First-principles data

crystal & space group & system & theory & remark & result & expt. \\
\hline
ordered In₀.₅Ga₀.₅Se₀.₇₅Te₀.₂₅ & No. 8 & under biaxial strain of +2% in the (100) plane & rVV10 & without LO-TO splitting & top optical phonon 253 cm⁻¹ & - \\
Ba₃PtAu₂P₃ & No. 155 & - & PBEsol & - & lowest optical phonon at the zone centre (negative if imaginary) 67.33 cm⁻¹ & - \\
Li₂TlPBr₆ & No. 148 & - & r²SCAN & - & volume 30 Å³ per atom & - \\
CaCrMnP₂ & No. 119 & under biaxial strain of -3% in the (100) plane & HSE06 & - & net moment 1.2 μB per atom & - \\
ZrTa₂Pd₃Zn₆ & No. 44 & - & HISS & - & theoretical band gap 0.0 eV & - \\
ZrHf₂CuN & No. 123 & - & r²SCAN & - & energy of formation -0.8 eV per atom & - \\
TaFeNiAl & No. 216 & fixed TaFeIrAl cell & PBEsol & without LO-TO splitting & top optical phonon 273 cm⁻¹ & - \\
scandium tantalate & No. 109 & - & SevenNet-0 (machine-learned potential) & - & elastic constant C44 82.37 GPa; Poisson's ratio (Hill average) 0.311; longitudinal speed of sound in a polycrystal 6.708 km/s; transverse speed of sound in a polycrystal 3.515 km/s; elastic Debye temperature 508.6 K & - \\
ordered Cs₀.₅Rb₀.₅AuF₄ & No. 44 & - & r²SCAN & - & static permittivity 6 & - \\
ordered Ga₀.₇₅Al₀.₂₅P₀.₂₅As₀.₇₅ & No. 38 & (001)-plane biaxial strain: +1.5%, cell clamped out of plane & HSE06 & without LO-TO splitting & top optical phonon 369 cm⁻¹ & - \\
L12 Fe₃Ga & No. 221 & shear strain of +4.5% between the [001] and [110] directions & PET-OMat-S (machine-learned potential) & - & energy relative to the unstrained cell 8.513 meV/atom; shear stress 4.981 GPa & - \\
TlInSeCl₆ & No. 82 & fixed TlInSeBr₆ cell & N12-SX & - & theoretical smallest direct gap 3.672 eV & - \\
SrAg3Ga & I4mm & - & r²SCAN & - & density of states within about 0.2 eV of the Fermi level 0.449 states/eV per atom; Drude plasma energy (mean over directions) 4.631 eV; Drude plasma energy (in the basal plane) 5.036 eV; Drude plasma energy (along c) 3.689 eV; resistivity times mean free path, ρλ (mean over directions) 16.12 10⁻¹⁶ Ω m²; resistivity times mean free path, ρλ (in the basal plane) 13.55 10⁻¹⁶ Ω m² & - \\
AcCuF₆ & No. 12 & under an applied pressure of 10 GPa & HSE06 & - & volume 12 Å³ per atom & - \\
Zr3GeO8 & P-43m & on the lattice of Zr3SnO8 & r²SCAN & - & mean distance to the nearest neighbour 1.979 Å; mean distance from the Ge site to its 4 nearest neighbours 1.794 Å & - \\
LaAu4Zn & F-43m & on the lattice of LaPt4Zn & r²SCAN & - & density of states within about 0.2 eV of the Fermi level 0.484 states/eV per atom; Drude plasma energy (mean over directions) 3.284 eV; resistivity times mean free path, ρλ (mean over directions) 17.81 10⁻¹⁶ Ω m² & - \\
ordered HgS₀.₅Se₀.₅ & No. 160 & fixed Cd₂SSe cell & PBEsol & - & theoretical band gap 0.0 eV & - \\
Mg₃SeS₂ & No. 63 & - & HSE06+BSE & - & refractive index at 589 nm with excitons 2.595 & - \\
ordered Si₀.₅Ge₀.₁₂₅Sn₀.₃₇₅ & No. 3 & - & BEEF-vdW & - & volume 26 Å³ per atom & - \\
CsNbF3 & Pm-3m & - & PBEsol & - & volume 16 Å³ per atom & - \\
NbAgRu & No. 194 & - & rVV10 & - & volume 17 Å³ per atom & - \\
TiGeAs & No. 129 & - & rSCAN & - & volume 17 Å³ per atom & - \\
ScAgGaSn & No. 47 & - & PET-OMat-S (machine-learned potential) & - & volume 20 Å³ per atom & - \\
MgZrAuZn & F-43m & - & PET-OMat-S (machine-learned potential) & without LO-TO splitting & top optical phonon 236 cm⁻¹ & - \\
BaMgCu₂P₂ & No. 164 & under biaxial strain of +0.5% in the (11-20) plane & r2SCAN+SOC & - & density of states within about 0.2 eV of the Fermi level 0.085 states/eV per atom & - \\
copper(II) carbodiimide & No. 63 & - & HSE06 & doubtful: it relaxed to a cell whose proportions differ from the given one's by over 8% & volume 11 Å³ per atom & volume = 10.86 Å³/atom (diffraction) \\
Hg8SSe7 & P3m1 & on the lattice of Cd8SSe7 & CAM-B3LYP & - & theoretical smallest direct gap 2.120 eV & - \\
Ir2Ag5 & C2/m & - & HSE06 & - & theoretical band gap 0.0 eV & - \\
YMn₂Cd & No. 160 & - & PBEsol & doubtful & elastic constant C12 15.30 GPa; elastic constant C13 58.04 GPa; elastic constant C33 76.49 GPa; elastic constant C44 53.59 GPa; largest spin moment on one atom 1.814 μB; Poisson's ratio (Hill average) 0.298 & - \\
SrLi₂PtPb & No. 107 & - & PBEsol & - & energy of formation -0.4 eV per atom & - \\
MgThI₆ & No. 162 & - & DD-r2SCANH & - & theoretical band gap 4.4 eV & - \\
SnGe5 & P3m1 & at 3 GPa & r²SCAN & - & lowest optical phonon at the zone centre (negative if imaginary) 46.66 cm⁻¹ & - \\